Crystal; Symmetry; Case; Functional; Remark; Result; observed
LaAu2Si2; I4/mmm; -; RPBE; -; density of states within about 0.2 eV of the Fermi level 0.277 states/eV per atom; -
RbAgF3; Pm-3m; +1% uniaxial strain along [111], other dimensions held; r2SCAN meta-GGA; -; "density of states within about 0.2 eV of the Fermi level 0.286 states/eV per atom; energy relative to the unstrained cell 0.464 meV/atom; uniaxial stress, positive in tension 0.885 GPa"; -
cubic ZrN; -; -; GGA-PBE; -; "density of states within about 0.2 eV of the Fermi level 0.342 states/eV per atom; mean Fermi velocity 9.987 10⁵ m/s; Drude plasma energy (mean over directions) 8.688 eV; resistivity times mean free path, ρλ (mean over directions) 6.753 10⁻¹⁶ Ω m²"; ZrN (Fm-3m): plasma energy = 8.07 eV (film, 295 K, Drude-Lorentz fit to published optical spectra)
hexagonal GeSb2Te4; R-3m; -; GGA-PBE; doubtful; density of states within about 0.2 eV of the Fermi level 0.313 states/eV per atom; -
Ti3Co3Ge2Si; P-62m; -; DFT-LDA; doubtful: the average over energy may be far from the value at the Fermi level itself, and can even change the other way; density of states within about 0.2 eV of the Fermi level 0.915 states/eV per atom; -
NiSb; Fm-3m; -; r2SCAN meta-GGA; -; "density of states within about 0.2 eV of the Fermi level 0.616 states/eV per atom; mean Fermi velocity 9.167 10⁵ m/s; energy relative to the P63/mmc structure 299.7 meV/atom"; -
WP; P63mc; -; r2SCAN meta-GGA; -; density of states within about 0.2 eV of the Fermi level 0.609 states/eV per atom; -
TiNbN2; P4/mmm; -; r2SCAN meta-GGA; -; density of states within about 0.2 eV of the Fermi level 0.451 states/eV per atom; -
hcp Ru; P63/mmc; +2.25% biaxial strain in the (10-10) plane, other dimensions held; GGA-PBE; -; "density of states within about 0.2 eV of the Fermi level 0.908 states/eV per atom; mean Fermi velocity 5.923 10⁵ m/s; energy relative to the unstrained cell 30.84 meV/atom; mean in-plane stress, positive in tension 15.31 GPa"; -
La2MoN2O2; P-6m2; at 10 GPa; GGA-PBE; -; "density of states within about 0.2 eV of the Fermi level 0.255 states/eV per atom; largest spin moment on one atom 0.507 μB"; -
Mn2AlP; P21; -; LAK; -; "density of states within about 0.2 eV of the Fermi level 0.382 states/eV per atom; spin polarisation near the Fermi level -44.64 %; largest spin moment on one atom 2.466 μB"; -
TiBiFe2O6; R3; -2.4% uniaxial strain along [0001]; GGA-PBE; -; "density of states within about 0.2 eV of the Fermi level 0.726 states/eV per atom; largest spin moment on one atom 3.496 μB"; -